When PbSb2O6 (P-31m) is measured, the optical gap is 3.54 eV (taking the edge as indirect, at an unstated temperature, by diffuse reflectance, on a powder). We ran PBE on PbSb2O6 [P-31m] (remark: doubtful) and found that its calculated E_gap is 1.94 eV.

When a (11-20)-oriented TlIn surface [R-3m] (7.0 Å film) is calculated with PET-OMat-S (machine-learned potential), the surface energy per unit area is 0.29 J m⁻².

We ran PBEsol on C14 ZrMn2 [P63/mmc] and found that its near-Fermi-level density of states (DOS, window half-width ≈ 0.4 eV) is 1.293 states/eV per atom, its spin polarization P close to the Fermi level is 11.92 % and its maximum site-projected spin moment is 0.825 μB.

When Ga substituting for Hg (next to 3 Se and 1 Te) in Hg2SeTe [R3m] (1 in 14) is calculated with PBEsol, the substitution energy E_sub is -0.26 eV.

When a neutral Si-on-Ge antisite (next to 1 Ge and 3 Si) in Ge3Si3C2 [P3m1] (32-atom cell) is calculated with PBE, the near-Fermi-level density of states (DOS, window half-width ≈ 0.4 eV) is 0.141 states/eV per atom.

We ran rVV10 on a (0001)-oriented NbMo2 surface [P-3m1] (5.6 Å film) and found that its near-Fermi-level density of states (DOS, window half-width ≈ 0.2 eV) is 1.285 states/eV per atom.

We ran r2SCAN on a substitutional Zr impurity at the Ta site in TaWMo [I4mm] (1 in 9) and found that its unit cell dimension a is 3.201 Å, its cell parameter along the c axis is 9.688 Å, its mean distance between the dopant and its 14 nearest neighbours is 2.993 Å and its relative variation of the volume per atom is 0.703 %.

When ordered PbS0.5Se0.5 [Pmn21] is calculated with PBEsol (remark: without LO-TO splitting), the ω_max(Γ) is 179 1/cm.

When a (100)-oriented ordered TiSe0.5S0.5 surface [Imm2] (9.9 Å film) is calculated with r2SCAN (remark: doubtful: it includes the strain energy of another functional's geometry), the surface energy per unit area is 1.50 J m⁻².

We ran r2SCAN on a thin (110)-oriented layer of GaP (gallium phosphide) (about 10 Å thick, with Sb for the outermost P) and found that its ionization potential is 4.25 eV.

We ran PBEsol on a sheet of Hf3Se5Te [Cm] (1 layer) and found that its ionization potential is 5.15 eV.

When Li4TaBiNb2O12 [R3] is calculated with PBEsol, the formation enthalpy is -2.31 eV atom⁻¹.